DFT results

r2SCAN predicts that the manganese palladium germanide MnPdGe (Pnma, orthorhombic) has a volume of 15 Å³ per atom. Experiment gives MnPdGe (P-62m) a volume of 15.17 Å³/atom (diffraction). PBEsol predicts that the zirconium germanide Zr5Ge3 (P63/mcm, hexagonal) has a volume of 19 Å³ per atom.